{"formula": "Hg3 Mg1 Se4", "sg": "P-43m", "xc": "r2SCAN+rVV10 shifted to the HSE06 gap", "refractive index at long wavelengths": 2.90, "electronic permittivity": 8.44, "refractive index at 589 nm": 2.96, "onset of direct absorption at 1 per μm [eV]": 0.78, "calculated onset above band gap [eV]": 0.02, "onset of direct absorption at 10 per μm [eV]": 2.17}
{"formula": "Ag1 Rh1 S2", "sg": "R3m", "xc": "r2SCAN shifted to the HSE06 gap", "refractive index at long wavelengths": 3.45, "electronic permittivity": 11.9, "refractive index at 589 nm": 4.72, "birefringence at long wavelengths": 0.042, "birefringence at 589 nm": 0.064, "onset of direct absorption at 1 per μm [eV]": 1.81}
{"formula": "Cs1 Pd1 S3 U1", "sg": "Cmcm", "xc": "r2SCAN+rVV10 shifted to the HSE06 gap", "refractive index at long wavelengths": 2.96, "electronic permittivity": 8.76, "refractive index at 589 nm": 2.61, "birefringence at long wavelengths": 0.959, "birefringence at 589 nm": 0.701, "onset of direct absorption at 1 per μm [eV]": 1.24}
{"formula": "Cs2U3PuO12", "sg": "R-3m", "xc": "r2SCAN shifted to the HSE06 gap", "refractive index at long wavelengths": 1.96, "electronic permittivity": 3.83, "refractive index at 589 nm": 2.01, "birefringence at long wavelengths": 0.055, "birefringence at 589 nm": 0.062, "Abbe number": 23}
{"formula": "Cd1 Se5 Zn4", "sg": "I-4m2", "xc": "r2SCAN shifted to the HSE06 gap", "refractive index at long wavelengths": 2.47, "electronic permittivity": 6.12, "refractive index at 589 nm": 2.74, "birefringence at long wavelengths": 0.010, "birefringence at 589 nm": 0.033, "onset of direct absorption at 1 per μm [eV]": 2.16}
{"formula": "Cs3 H8 Hg2 K1", "sg": "P-3m1", "xc": "r2SCAN shifted to the HSE06 gap", "refractive index at long wavelengths": 1.80, "electronic permittivity": 3.24, "refractive index at 589 nm": 1.86, "birefringence at long wavelengths": 0.002, "birefringence at 589 nm": 0.000, "Abbe number": 19}
{"formula": "AsI3 (arsenic triiodide)", "sg": "R-3", "xc": "r2SCAN shifted to the HSE06 gap + spin-orbit coupling", "refractive index at long wavelengths": 2.82, "electronic permittivity": 7.93, "refractive index at 589 nm": 3.31, "birefringence at long wavelengths": 0.150, "birefringence at 589 nm": 0.265, "onset of direct absorption at 1 per μm [eV]": 2.65, "measured": "refractive index = 2.59 (hexagonal, at 589 nm, in the basal plane, approximate), electronic permittivity = 4.8 (in the basal plane)"}
{"formula": "Ca2SnBr6", "sg": "P-31m", "xc": "r2SCAN+rVV10 shifted to the HSE06 gap", "refractive index at long wavelengths": 1.97, "electronic permittivity": 3.89, "refractive index at 589 nm": 2.05, "birefringence at long wavelengths": 0.070, "birefringence at 589 nm": 0.078, "Abbe number": 17}
{"formula": "Fe1 O24 P6 V3", "sg": "R3", "xc": "r2SCAN+U shifted to the HSE06 gap", "refractive index at long wavelengths": 2.17, "electronic permittivity": 4.70, "refractive index at 589 nm": 2.47, "birefringence at long wavelengths": 0.047, "birefringence at 589 nm": 0.052, "onset of direct absorption at 1 per μm [eV]": 2.50}
{"formula": "N5 Nd4 Pr1", "sg": "I4", "xc": "r2SCAN shifted to the HSE06 gap", "refractive index at long wavelengths": 3.43, "electronic permittivity": 11.8, "refractive index at 589 nm": 2.88, "birefringence at long wavelengths": 0.453, "birefringence at 589 nm": 0.193, "onset of direct absorption at 1 per μm [eV]": 0.71}
{"formula": "Fe2Ti3Nb(PO4)6", "sg": "P1", "xc": "r2SCAN+U shifted to the HSE06 gap", "refractive index at long wavelengths": 1.93, "electronic permittivity": 3.73, "refractive index at 589 nm": 1.74, "birefringence at long wavelengths": 0.389, "birefringence at 589 nm": 0.065, "onset of direct absorption at 1 per μm [eV]": 1.48}
{"formula": "I2 Mg1 N2", "sg": "C2/m", "xc": "r2SCAN shifted to the HSE06 gap + spin-orbit coupling", "refractive index at long wavelengths": 1.84, "electronic permittivity": 3.38, "refractive index at 589 nm": 1.88, "birefringence at long wavelengths": 0.090, "birefringence at 589 nm": 0.098, "Abbe number": 26}
{"formula": "Cu1 O6 Se2 Zn1", "sg": "P21/c", "xc": "r2SCAN shifted to the HSE06 gap", "refractive index at long wavelengths": 2.02, "electronic permittivity": 4.07, "refractive index at 589 nm": 2.07, "birefringence at long wavelengths": 0.126, "birefringence at 589 nm": 0.131, "Abbe number": 25}
{"formula": "Ag2 Al1 Bi1 Se4", "sg": "Pmn21", "xc": "r2SCAN+rVV10 shifted to the HSE06 gap", "refractive index at long wavelengths": 2.83, "electronic permittivity": 8.01, "refractive index at 589 nm": 3.49, "birefringence at long wavelengths": 0.450, "birefringence at 589 nm": 0.937, "onset of direct absorption at 1 per μm [eV]": 1.99}
{"formula": "C7H16AgB11N4", "sg": "P-1", "xc": "r2SCAN+rVV10 shifted to the HSE06 gap", "refractive index at long wavelengths": 1.74, "electronic permittivity": 3.01, "refractive index at 589 nm": 1.76, "birefringence at long wavelengths": 0.058, "birefringence at 589 nm": 0.062, "Abbe number": 46}
{"formula": "La6CrO12", "sg": "R-3", "xc": "r2SCAN shifted to the HSE06 gap", "refractive index at long wavelengths": 2.36, "electronic permittivity": 5.58, "refractive index at 589 nm": 3.11, "birefringence at long wavelengths": 0.072, "birefringence at 589 nm": 0.003, "onset of direct absorption at 1 per μm [eV]": 2.11}
{"formula": "BeAl2O4", "sg": "Pnma", "xc": "r2SCAN shifted to the HSE06 gap", "refractive index at long wavelengths": 1.69, "electronic permittivity": 2.86, "refractive index at 589 nm": 1.70, "birefringence at long wavelengths": 0.007, "birefringence at 589 nm": 0.007, "Abbe number": 98, "measured": "refractive index = 1.745 (chrysoberyl, at 589 nm), size of the birefringence = 0.009 (chrysoberyl, single crystal, at 589 nm)"}
{"formula": "Al2 Ba1 S6 Sn1", "sg": "C2/c", "xc": "r2SCAN+rVV10 shifted to the HSE06 gap", "refractive index at long wavelengths": 2.42, "electronic permittivity": 5.85, "refractive index at 589 nm": 2.68, "birefringence at long wavelengths": 0.052, "birefringence at 589 nm": 0.196, "onset of direct absorption at 1 per μm [eV]": 1.67}
{"formula": "Dy2S2ICl", "sg": "Pmm2", "xc": "r2SCAN+rVV10 shifted to the HSE06 gap", "refractive index at long wavelengths": 2.15, "electronic permittivity": 4.64, "refractive index at 589 nm": 2.25, "birefringence at long wavelengths": 0.085, "birefringence at 589 nm": 0.114, "Abbe number": 16}
{"formula": "Li2Tl2US4", "sg": "C2/m", "xc": "r2SCAN shifted to the HSE06 gap", "refractive index at long wavelengths": 2.40, "electronic permittivity": 5.78, "refractive index at 589 nm": 2.56, "birefringence at long wavelengths": 0.135, "birefringence at 589 nm": 0.219, "onset of direct absorption at 1 per μm [eV]": 2.67}
{"formula": "I1 O3 Rb1 U1", "sg": "P21/m", "xc": "r2SCAN+rVV10 shifted to the HSE06 gap", "refractive index at long wavelengths": 2.01, "electronic permittivity": 4.05, "refractive index at 589 nm": 2.14, "birefringence at long wavelengths": 0.149, "birefringence at 589 nm": 0.294, "onset of direct absorption at 1 per μm [eV]": 2.70}
{"formula": "Cl7 Cs2 Mn2 Rb1", "sg": "I4/mmm", "xc": "r2SCAN+U+rVV10 shifted to the HSE06 gap", "refractive index at long wavelengths": 1.72, "electronic permittivity": 2.97, "refractive index at 589 nm": 1.75, "birefringence at long wavelengths": 0.001, "birefringence at 589 nm": 0.002, "Abbe number": 41}
{"formula": "KNbS3", "sg": "P21/m", "xc": "r2SCAN+rVV10 shifted to the HSE06 gap", "refractive index at long wavelengths": 2.66, "electronic permittivity": 7.10, "refractive index at 589 nm": 2.67, "birefringence at long wavelengths": 0.667, "birefringence at 589 nm": 0.177, "onset of direct absorption at 1 per μm [eV]": 1.30}
{"formula": "Ba3 Sn2", "sg": "P43212", "xc": "r2SCAN shifted to the HSE06 gap", "refractive index at long wavelengths": 4.27, "electronic permittivity": 18.3, "refractive index at 589 nm": 3.42, "birefringence at long wavelengths": 0.073, "birefringence at 589 nm": 0.438, "onset of direct absorption at 1 per μm [eV]": 0.92}
{"formula": "K5SiO4(OH)", "sg": "C2/m", "xc": "r2SCAN shifted to the HSE06 gap", "refractive index at long wavelengths": 1.57, "electronic permittivity": 2.45, "refractive index at 589 nm": 1.58, "birefringence at long wavelengths": 0.009, "birefringence at 589 nm": 0.010, "Abbe number": 51}
{"formula": "LuOBr (lutetium oxybromide)", "sg": "R-3m", "xc": "r2SCAN+rVV10 shifted to the HSE06 gap", "refractive index at long wavelengths": 1.98, "electronic permittivity": 3.93, "refractive index at 589 nm": 2.02, "birefringence at long wavelengths": 0.000, "birefringence at 589 nm": 0.001, "Abbe number": 40}
{"formula": "As1 In3 Na4 S8", "sg": "R-3m", "xc": "r2SCAN shifted to the HSE06 gap", "refractive index at long wavelengths": 2.57, "electronic permittivity": 6.62, "refractive index at 589 nm": 2.80, "birefringence at long wavelengths": 0.176, "birefringence at 589 nm": 0.264, "onset of direct absorption at 1 per μm [eV]": 2.76}
{"formula": "C12H25NO5", "sg": "P1", "xc": "r2SCAN+rVV10 shifted to the HSE06 gap", "refractive index at long wavelengths": 1.56, "electronic permittivity": 2.45, "refractive index at 589 nm": 1.58, "birefringence at long wavelengths": 0.071, "birefringence at 589 nm": 0.074, "Abbe number": 68}
{"formula": "Ag1 H4 K3", "sg": "Imm2", "xc": "r2SCAN shifted to the HSE06 gap", "refractive index at long wavelengths": 1.86, "electronic permittivity": 3.45, "refractive index at 589 nm": 1.97, "birefringence at long wavelengths": 0.051, "birefringence at 589 nm": 0.086, "Abbe number": 9.5}
{"formula": "Ag1 Al1 Mg2 Te4", "sg": "I-42m", "xc": "r2SCAN+rVV10 shifted to the HSE06 gap", "refractive index at long wavelengths": 2.47, "electronic permittivity": 6.10, "refractive index at 589 nm": 2.67, "birefringence at long wavelengths": 0.035, "birefringence at 589 nm": 0.047, "onset of direct absorption at 1 per μm [eV]": 2.79}
{"formula": "Ba1 O7 Te2 Zn1", "sg": "Ama2", "xc": "r2SCAN shifted to the HSE06 gap", "refractive index at long wavelengths": 1.96, "electronic permittivity": 3.86, "refractive index at 589 nm": 2.01, "birefringence at long wavelengths": 0.104, "birefringence at 589 nm": 0.119, "Abbe number": 29}
{"formula": "C15H14BrN3O2S", "sg": "P-1", "xc": "r2SCAN+rVV10 shifted to the HSE06 gap", "refractive index at long wavelengths": 1.90, "electronic permittivity": 3.61, "refractive index at 589 nm": 2.02, "birefringence at long wavelengths": 0.476, "birefringence at 589 nm": 0.654, "Abbe number": 7.9}